First-principles data

1. HfSn2Se6 (P-3m1): r²SCAN+rVV10 computed smallest direct gap 1.229 eV
2. trigonal Sr₂CaO₃ (No. 164): HSE06 computed smallest direct gap 5.065 eV
3. rhombohedral Li₂TlAsI₆ (No. 148): DD-r²SCANH computed smallest direct gap 3.027 eV
4. orthorhombic selenium dioxide (SeO₂) (No. 26), +1% uniaxial strain parallel to [010]: DD-r²SCANH computed smallest direct gap 6.704 eV
5. monoclinic Na₂PbGeSe₄ (No. 8): HSE06 computed smallest direct gap 2.373 eV
6. tetragonal AgCuHgGeS₄ (No. 82), lattice parameters set to AgCuHgSnS₄ values: B3PW91 computed smallest direct gap 1.234 eV
7. cubic barium hexafluoropalladate (BaPdF₆) (No. 225): LDA (VWN) computed smallest direct gap 2.082 eV
8. rhombohedral InGaAl₃N₅ (No. 160): PBE0 computed smallest direct gap 2.973 eV
9. orthorhombic LaSc₂AlN₄ (No. 47): HSE06 computed smallest direct gap 0.729 eV, hole mass (harmonic mean over directions) 0.584 m_e
10. rhombohedral GaInS₂ (No. 160): HSE06 computed smallest direct gap 1.814 eV
11. orthorhombic Al₅As₃Sb₂ (No. 44), +3% biaxial strain parallel to (001): HSE06 computed smallest direct gap 1.462 eV
12. orthorhombic Al₃NPAs (No. 44): MN15-L computed smallest direct gap 1.053 eV
13. rhombohedral CaMgTe₂ (No. 166), -3.6% biaxial strain in (0001), no Poisson relaxation: HSE06 computed smallest direct gap 3.293 eV
14. tetragonal Na₂TlPO₄ (No. 121): GW (G0W0 from r²SCAN) computed smallest direct gap 5.506 eV
15. InGa2N3 (P3m1), +2.4% biaxial strain in the (0001) plane: GLLB-SC computed smallest direct gap 1.126 eV
16. KTaO3 (Pm-3m), started as Pm-3m: HSE06 computed smallest direct gap 3.653 eV; vs expt.: smallest direct gap 4.35 eV (single crystal, spectroscopic ellipsometry)
17. monoclinic zirconium triselenide (ZrSe₃) (No. 11), +1% uniaxial strain parallel to [010]: GFN1-xTB (tight binding) (remark: doubtful: the gap is so narrow that the bands may be crossed or inverted) computed smallest direct gap 0.446 eV
18. RaMgBiH (P3m1): HSE06 computed smallest direct gap 2.139 eV, hole mass (harmonic mean over directions) 0.306 m_e
19. trigonal Mg₅ZnTe₆ (No. 162), -2% uniaxial strain parallel to [0001]: HSE06 computed smallest direct gap 0.378 eV, energy relative to the unstrained cell 2.810 meV/atom, uniaxial stress, positive in tension -1.744 GPa
20. In2NP (Pmc21): HISS computed smallest direct gap 0.647 eV
21. trigonal tellurium (Te) (No. 152), +0.5% uniaxial strain parallel to [0001]: GW (G0W0 from r²SCAN) computed smallest direct gap 1.031 eV; vs expt.: unstrained Te (P3121): band gap 0.32 eV (298 K)
22. CuAu-ordered GaAlAs2 (P-4m2), at 1 GPa: HSE06@PBE computed smallest direct gap 1.917 eV
23. trigonal InSbSSe₂ (No. 156): optPBE-vdW computed smallest direct gap 0.595 eV
24. trigonal TlCu₃O₂ (No. 164): HSE06 (remark: doubtful: two programs disagree under PBEsol) computed smallest direct gap 2.071 eV
25. orthorhombic bismuth phosphate (BiPO₄) (No. 63), at 8 GPa: MVS computed smallest direct gap 5.007 eV
26. wurtzite gallium phosphide, +1.5% biaxial strain parallel to (112̄0): LDA computed smallest direct gap 1.226 eV; vs expt.: GaP (P63mc): band gap 2.19 eV (nanostructure, film, 10 K, photoluminescence excitation)
27. orthorhombic Rb₂BeO₂ (No. 72): r2SCAN computed smallest direct gap 3.009 eV
28. NaAgPtH6 (P312): M06-SX computed smallest direct gap 4.239 eV
29. tetragonal Ca₅Se₄Te (No. 87), -3% biaxial strain parallel to (001): HSE06 computed smallest direct gap 3.257 eV
30. ZrSSe (P3m1), at 1.5 GPa: HSE06+D3(BJ) computed smallest direct gap 1.974 eV
31. monoclinic AgInSe₂O₈ (No. 12): HSE06 computed smallest direct gap 2.964 eV, hole mass (harmonic mean over directions) 3.557 m_e
32. orthorhombic Mn₂SnS₄ (No. 65), sheared by +2.25% between the [010] and [100] axes: AM05 (remark: doubtful: the gap is so narrow that the bands may be crossed or inverted) computed smallest direct gap 0.588 eV